Simulation summary

crystal, space group, system, expt., theory, remark, result
inverse perovskite Sc3AlN, -, -, -, r²SCAN, -, "density of states within about 0.2 eV of the Fermi level 0.459 states/eV per atom; Drude plasma energy (mean over directions) 3.103 eV; resistivity times mean free path, ρλ (mean over directions) 18.72 10⁻¹⁶ Ω m²"
cubic titanium carbide, -, +1.2% (001) biaxial strain, -, PBE, -, "density of states within about 0.2 eV of the Fermi level 0.151 states/eV per atom; mean Fermi velocity 5.656 10⁵ m/s; energy relative to the unstrained cell 5.024 meV/atom; mean in-plane stress, positive in tension 6.405 GPa"
NiCuSn2, P-3m1, -, -, LDA (VWN), -, density of states within about 0.2 eV of the Fermi level 0.384 states/eV per atom; mean Fermi velocity 8.686 10⁵ m/s
Be2Ge, Fm-3m, -, -, PBE+D3, -, density of states within about 0.2 eV of the Fermi level 0.079 states/eV per atom
Ti2RuCu, P4/mmm, -, -, LDA, -, density of states within about 0.2 eV of the Fermi level 0.930 states/eV per atom; mean Fermi velocity 2.717 10⁵ m/s
CsCl-type RhIn, Pm-3m, -, -, PBE, -, "density of states within about 0.2 eV of the Fermi level 0.589 states/eV per atom; mean Fermi velocity 3.942 10⁵ m/s; Drude plasma energy (mean over directions) 4.820 eV; resistivity times mean free path, ρλ (mean over directions) 12.19 10⁻¹⁶ Ω m²"
PdNiSi4, P4/mmm, constrained to the CoNiSi4 lattice, -, PBEsol, -, "density of states within about 0.2 eV of the Fermi level 0.263 states/eV per atom; Drude plasma energy (mean over directions) 4.790 eV; Drude plasma energy (in the basal plane) 4.631 eV; Drude plasma energy (along c) 5.094 eV; resistivity times mean free path, ρλ (mean over directions) 16.29 10⁻¹⁶ Ω m²; resistivity times mean free path, ρλ (in the basal plane) 17.86 10⁻¹⁶ Ω m²"
TiTaGe2, Pmmm, -, -, WC, -, density of states within about 0.2 eV of the Fermi level 0.705 states/eV per atom; mean Fermi velocity 3.953 10⁵ m/s
CsCl-type TiOs, -, -, -, PBEsol, -, density of states within about 0.2 eV of the Fermi level 0.192 states/eV per atom; mean Fermi velocity 7.768 10⁵ m/s; shear modulus (Hill average) 144.2 GPa; Young's modulus (Hill average) 367.2 GPa; elastic constant C11 504.0 GPa; elastic constant C12 153.5 GPa
hexagonal tungsten carbide, -, +3% (0001) biaxial strain, -, PBE, -, "density of states within about 0.2 eV of the Fermi level 0.172 states/eV per atom; mean Fermi velocity 4.856 10⁵ m/s; Drude plasma energy (mean over directions) 3.196 eV; Drude plasma energy (in the basal plane) 3.451 eV; Drude plasma energy (along c) 2.614 eV; resistivity times mean free path, ρλ (mean over directions) 24.77 10⁻¹⁶ Ω m²"
rhombohedral Sb, R-3m, +1% uniaxial strain along [1-100], -, PBEsol, doubtful, density of states within about 0.2 eV of the Fermi level 0.082 states/eV per atom; Drude plasma energy (mean over directions) 2.592 eV
CsCl-type ScRu, -, -0.5% (001) biaxial strain, -, r²SCAN, -, "density of states within about 0.2 eV of the Fermi level 0.784 states/eV per atom; mean Fermi velocity 5.936 10⁵ m/s; Drude plasma energy (mean over directions) 7.567 eV; Drude plasma energy (in the basal plane) 7.567 eV; Drude plasma energy (along c) 7.565 eV; resistivity times mean free path, ρλ (mean over directions) 6.624 10⁻¹⁶ Ω m²"
NiCu, P4/mmm, on the lattice of AuCu, -, MS2, -, density of states within about 0.2 eV of the Fermi level 1.459 states/eV per atom; mean Fermi velocity 2.337 10⁵ m/s; spin polarisation near the Fermi level -76.29 %; largest spin moment on one atom 0.647 μB
dicobalt phosphide (Co2P), Fm-3m, -, -, PBEsol, doubtful, density of states within about 0.2 eV of the Fermi level 0.516 states/eV per atom
Ag2CuRu, P3m1, -, -, r²SCAN, -, "density of states within about 0.2 eV of the Fermi level 0.742 states/eV per atom; mean Fermi velocity 4.300 10⁵ m/s; Drude plasma energy (mean over directions) 6.136 eV; Drude plasma energy (in the basal plane) 6.513 eV; Drude plasma energy (along c) 5.303 eV; resistivity times mean free path, ρλ (mean over directions) 8.373 10⁻¹⁶ Ω m²"
rock-salt NbC, Fm-3m, +3% biaxial strain in the (001) plane, -, PBE, -, "density of states within about 0.2 eV of the Fermi level 0.396 states/eV per atom; mean Fermi velocity 7.643 10⁵ m/s; Drude plasma energy (mean over directions) 7.174 eV; Drude plasma energy (in the basal plane) 7.096 eV; Drude plasma energy (along c) 7.328 eV; resistivity times mean free path, ρλ (mean over directions) 7.407 10⁻¹⁶ Ω m²"
WZrTi2N2, Amm2, -, -, PBEsol+SOC, -, density of states within about 0.2 eV of the Fermi level 0.548 states/eV per atom
CsCl-type MgPd, Pm-3m, "+2% biaxial strain in the (001) plane, other dimensions held", -, r²SCAN, -, "density of states within about 0.2 eV of the Fermi level 0.403 states/eV per atom; Drude plasma energy (mean over directions) 7.666 eV; Drude plasma energy (in the basal plane) 7.909 eV; Drude plasma energy (along c) 7.154 eV; resistivity times mean free path, ρλ (mean over directions) 8.359 10⁻¹⁶ Ω m²; resistivity times mean free path, ρλ (in the basal plane) 8.183 10⁻¹⁶ Ω m²"
A15 Mo3Ge, -, -, -, LAK, doubtful, density of states within about 0.2 eV of the Fermi level 0.484 states/eV per atom
TiNi2Al, Fm-3m, -, -, LDA, -, density of states within about 0.2 eV of the Fermi level 0.840 states/eV per atom; mean Fermi velocity 3.104 10⁵ m/s
cubic zirconium nitride, -, -, "ZrN (Fm-3m): plasma energy 8.07 eV (film, 295 K, Drude-Lorentz fit to published optical spectra)", r²SCAN, -, "density of states within about 0.2 eV of the Fermi level 0.323 states/eV per atom; mean Fermi velocity 10.49 10⁵ m/s; Drude plasma energy (mean over directions) 8.923 eV; resistivity times mean free path, ρλ (mean over directions) 6.657 10⁻¹⁶ Ω m²"
LiAlGe, I4_1md, -, -, PBEsol, -, "density of states within about 0.2 eV of the Fermi level 0.339 states/eV per atom; Drude plasma energy (mean over directions) 4.661 eV; Drude plasma energy (in the basal plane) 5.188 eV; Drude plasma energy (along c) 3.368 eV; resistivity times mean free path, ρλ (mean over directions) 16.27 10⁻¹⁶ Ω m²; resistivity times mean free path, ρλ (in the basal plane) 13.78 10⁻¹⁶ Ω m²"
damiaoite (PtIn2), -, -, -, PBE+SOC, -, density of states within about 0.2 eV of the Fermi level 0.402 states/eV per atom; mean Fermi velocity 10.34 10⁵ m/s
HfNi2, Fd-3m, constrained to the HfW2 lattice, -, PBEsol, doubtful, density of states within about 0.2 eV of the Fermi level 0.733 states/eV per atom